Simulation summary

formula & symmetry & system & theory & remark & result & measured \\
\hline
AgCuS₂ & P2₁/c & - & PET-OMat-S (machine-learned potential) & doubtful: it relaxed to a cell whose proportions differ from the given one's by over 8% & isotropic shear modulus μ (Hill approximation) 15.15 GPa; VRH Young's modulus 40.40 GPa & - \\
α-tungsten & - & (111)-oriented surface, film thickness 7.3 Å & PBEsol & - & nearest-neighbor distance averaged over all atoms 2.585 Å; film thickness t from the outermost nuclear positions 5.879 Å; shortest nearest-neighbor distance 2.516 Å & - \\
rhombohedral FeF3 & R-3c & neutral Fe vacancy, 32-atom cell & HSE03 & not the ground state & theoretical max. energy gap near EF 2.009 eV & - \\
CsCl-type IrAl & - & (110)-oriented surface, film thickness 4.2 Å & r²SCAN & - & work function φ 5.0 eV & - \\
rock-salt magnesium sulfide & - & neutral Mg vacancy defect, calculated in a cell of 54 atoms & r²SCAN & doubtful: the moment doesn't fit the electron count, so bands are partly filled on this k-mesh & total magnetization of the cell 1.246 Bohr magnetons; largest local magnetic moment (spin contribution) 0.089 Bohr magnetons & - \\
cadmium antimonide & Pbca & - & LDA & - & volume per atom 28 Å^3/atom & volume 28.46 Å³/atom (diffraction) \\
monoclinic InGaO3 & C2/m & (001) surface, 11.9 Å film & PBE & - & CBM depth below vacuum 6.0 eV & - \\
HfSnS2Se2 & P2/m & - & PBE+D3(BJ) & - & mean layer spacing 5.906 Å & - \\